Benchmark for CeSeF (P4/nmm)

Lattice constant a
- experiment: 4.09 Å (powder XRD)
- calculated, PBEsol: 3.988 Å

Lattice constant c
- experiment: 7.15 Å (PbFCl type)
- calculated, PBEsol: 7.135 Å